Computed values

Q: What does r²SCAN+rVV10 give for Bi2Tl2Ba (P6_3/mmc)?
A: The ρ is 8.13 g/cm3, the energy above the lowest-energy combination of other phases is 139 meV atom⁻¹, the E_coh per atom is 2.74 eV/atom and the electronic density of states at the Fermi level N(E_F) is 0.09 per eV per atom.

Q: What does HSE06 give for lithium hydroxide (I4_1/acd)?
A: The V/N is 8 Å3/atom.
Experimentally, LiOH (P4/nmm) has a volume of 9.08 Å³/atom (diffraction).